compound, space group, system, functional, remark, result, experiment
La2ScVO6 (lanthanum scandium vanadium oxide), "P4/mmm, no. 123", fixed La2ScAlO6 cell, GGA-PBE, -, density of electronic states g(E) within roughly 0.2 eV on either side of the Fermi level 0.280 states/eV per atom; spin polarization ratio near the Fermi energy 89.68 %; maximum spin magnetic moment on a single atom 1.849 μ_B, -
L11 CoPt, -, -, GGA-PBE, -, density of electronic states g(E) within roughly 0.2 eV on either side of the Fermi level 1.093 states/eV per atom; Fermi-surface average of v_F 3.831 10⁵ m/s; spin polarization ratio near the Fermi energy -66.26 %; maximum spin magnetic moment on a single atom 1.929 μ_B, "CoPt (P4/mmm): ordered moment 1.7 μB (powder, for Co, neutron diffraction)"
HfZrTiN3 (hafnium zirconium titanium nitride), "P3m1, no. 156", -, GGA-PBE, -, density of electronic states g(E) within roughly 0.2 eV on either side of the Fermi level 0.357 states/eV per atom, -
Li3SbAs2Cl2, "Fmm2, no. 42", 3 GPa, GGA-PBEsol, doubtful, density of electronic states g(E) within roughly 0.2 eV on either side of the Fermi level 0.144 states/eV per atom, -
dyscrasite (Ag3Sb), "Pmm2, no. 25", -, PW91, -, density of electronic states g(E) within roughly 0.2 eV on either side of the Fermi level 0.295 states/eV per atom; Fermi-surface average of v_F 8.714 10⁵ m/s, -
indium phosphide, "P63/mmc, no. 194", -, r²SCAN, -, density of electronic states g(E) within roughly 0.2 eV on either side of the Fermi level 0.303 states/eV per atom; Fermi-surface average of v_F 6.380 10⁵ m/s; energy relative to zinc blende 338.8 meV/atom, -
rutile WO2, P42/mnm, -, r²SCAN, -, density of electronic states g(E) within roughly 0.2 eV on either side of the Fermi level 0.244 states/eV per atom, -
NbN, F-43m, on the lattice of HfN, GGA-PBEsol, -, density of electronic states g(E) within roughly 0.2 eV on either side of the Fermi level 0.778 states/eV per atom, -
intermetallic W3Mn3Pt2, "P-6m2, no. 187", -, GGA-PBE, -, density of electronic states g(E) within roughly 0.2 eV on either side of the Fermi level 0.933 states/eV per atom, -
ordered HfSSe0.5Te0.5, -, "ultrathin sheet, both in-plane lattice constants changed by -1.2%", GGA-PBE, doubtful, density of electronic states g(E) within roughly 0.2 eV on either side of the Fermi level 0.138 states/eV per atom, -
NaAgSc2Te2Se2, "P4/mmm, no. 123", applied [110]–[001] shear of +5.4%, GGA-PBEsol, -, density of electronic states g(E) within roughly 0.2 eV on either side of the Fermi level 0.265 states/eV per atom; total energy per atom referenced to zero strain 3.421 meV/atom; stress in shear 0.864 GPa, -
intermetallic RuNi2Cd, "Fm-3m, no. 225", -, PW91, -, density of electronic states g(E) within roughly 0.2 eV on either side of the Fermi level 1.313 states/eV per atom; Fermi-surface average of v_F 1.635 10⁵ m/s; spin polarization ratio near the Fermi energy -55.83 %; maximum spin magnetic moment on a single atom 1.137 μ_B, -